According to rVV10, C2H6Cl2SO (space group P21) (external pressure of 2 GPa) has a volume of 11.2 Å³/atom.
According to hybrid DFT (HSE06), AlAu5 (space group P4/mmm) ((001) biaxial strain, ε = +1.6%) (remark: doubtful: it relaxed to a cell whose proportions differ from the given one's by over 8%) has a computed band gap of 0.00 eV.
According to DFT (PBEsol), SnSeTe (space group C2/m) ((100) biaxial strain, ε = -0.5%) has a lattice constant a of 13.18 Å, a lattice constant b of 4.039 Å, a lattice constant c of 7.052 Å, a density of 6.584 g/cm³, a mean distance to the nearest neighbour of 2.845 Å and a shortest distance from Te to its first shell of neighbours of 2.965 Å.
According to SOGGA, distrontium iridium tetroxide (space group I4/mmm) (external pressure of 15 GPa) has a density of states within about 0.2 eV of the Fermi level of 0.450 states/eV per atom.
According to DFT (r2SCAN), GaCu2AuS4 (space group I-42m) ((001) biaxial strain, ε = +1%) has a strain normal to the (001) plane of -1.520 %.
At the DFT (r2SCAN) level, B6As5Sb (space group Cm) (remark: doubtful) shows a mean electron mass of 0.29 m_e.
According to DFT (PBEsol), CuNpAsO (space group P4/nmm) has a net moment of 0.77 μB/atom.
At the DFT (r2SCAN) level, CsNa2P (space group Fm-3m) shows a lowest optical phonon at the zone centre (negative if imaginary) of 88.95 cm⁻¹.
According to DFT (PBEsol), PbZrSr2O6 (space group I4/m) has a computed band gap of 2.37 eV.
At the PBEsol+DMFT level, Ag3Co2 (space group R-3m) shows a largest lasting moment of a d shell in the paramagnet of 1.704 μB and a largest instantaneous moment of a d shell of 1.894 μB.
At the DFT (PBEsol) level, CdHgSeTe (space group Pmm2) (+2% biaxial strain in the (010) plane) shows an energy relative to the unstrained cell of 5.191 meV/atom and a mean in-plane stress, positive in tension of 1.389 GPa.
According to DFT (r2SCAN), MgSc3C (space group Cmmm) has a volume of 19.9 Å³/atom.
At the OFR2 level, Ag3CuBr8 (space group R-3m) shows a density of states within about 0.4 eV of the Fermi level of 0.865 states/eV per atom.
At the DFT (PBEsol) level, Au4MgAs2 (space group P42/mnm) (in the MgAu4P2 lattice) shows a mean distance to the nearest neighbour of 2.482 Å and a mean distance from the As site to its 7 nearest neighbours of 2.560 Å.
At the hybrid DFT (HSE06) level, IrBa2O4 (space group I4/mmm) ((001) biaxial strain, ε_∥ = +2%, ε_⊥ = 0) shows a computed band gap of 0.00 eV. In the lab, IrBa2O4 (I4/mmm) shows a band gap of 0.11 eV (film, 295 K, optical absorption edge).
According to DFT (r2SCAN), LuBaP2O8 (space group P-3m1) (external pressure of 2 GPa) has a change in volume of -2.791 %.
According to DD-RSH-CAM, alpha-CO (space group P213) (at 0.5 GPa) has a computed smallest direct gap of 12.51 eV.
At the DFT (PBEsol) level, NbBi2LiO6 (space group R3) (R3 configuration, 67% heteroatomic pairs) (remark: doubtful: a label or description may not fit the structure that was computed) shows an onset of strong absorption (10 per μm) of 2.863 eV, a reflectance at 589 nm of 23.85 %, a refractive index at 589 nm of 2.909, an extinction coefficient at 589 nm of 0.000, a refractive index at 193 nm of 1.912 and an extinction coefficient at 193 nm of 1.775.
According to DFT (PBEsol), Ni9MoAs2 (space group P4/mmm) has a volume of 11.3 Å³/atom.
At the BEEF-vdW level, V5Ge3 (space group P63/mcm) (+3% biaxial strain in the (0001) plane) shows a computed band gap of 0.00 eV. As measured, unstrained V5Ge3 (I4/mcm) has a band gap of 0 eV (metallic, no gap).
According to DFT (r2SCAN), TaV3O8 (space group R-3) (on the lattice of TaIr3O8) has a net moment of 0.33 μB/atom.
At the DFT (r2SCAN) level, CrCdF6 (space group R-3) (in the CdMoF6 lattice) shows a computed band gap of 0.75 eV.
According to MACE-MPA-0 (machine-learned potential), Fe3Co2Ni5 (space group P3m1) has an elastic constant C44 of 43.91 GPa, a Poisson's ratio (Hill average) of 0.342, a longitudinal speed of sound in a polycrystal of 5.474 km/s, a transverse speed of sound in a polycrystal of 2.680 km/s and an elastic Debye temperature of 399.4 K.
According to MACE-MPA-0 (machine-learned potential), Co3PtNbTa (space group R3m) has a volume of 13.7 Å³/atom.
According to DFT (r2SCAN), potassium uranate (space group I4/mmm) has a static permittivity of 11.9.
At the PET-OMat-S (machine-learned potential) level, ordered Sc2Te0.5Se2.5 (space group C2) (+3.6% [100] uniaxial strain, lateral dimensions fixed) shows an energy relative to the unstrained cell of 8.886 meV/atom and a uniaxial stress, positive in tension of 3.089 GPa.
According to HSE03, In8La2SrBa5 (space group I4/mmm) ((100) biaxial strain, ε = +2%) has a density of states within about 0.4 eV of the Fermi level of 0.605 states/eV per atom, an energy relative to the unstrained cell of 6.275 meV/atom and a mean in-plane stress, positive in tension of 1.307 GPa.
At the DFT (r2SCAN) level, Al3PdIr2Zr3 (space group P-62m) (in the Zr3Co2PdAl3 lattice) shows a computed band gap of 0.00 eV.
According to DFT (PBEsol), Zn2Mg2CdSeTe4 (space group Cm) has a hole mass (harmonic mean over directions) of 0.307 m_e.
According to DFT (PBEsol), AlB2-type plutonium diboride (space group P6/mmm) (uniaxially strained by +3% along [0001]) (remark: not the ground state) has a net moment of 1.29 μB/atom.
According to DFT (PBEsol), rubidium germanium chloride (space group Cmcm) has a volume of 26.6 Å³/atom. Experimentally, RbGeCl3 (P21/m) has a volume of 30.86 Å³/atom (diffraction).
According to r2SCAN+D3(BJ)-ATM, AlRu4Nb2Ti (space group R-3m) ((0001) biaxial strain, ε = -1%) has a volume of 14.6 Å³/atom.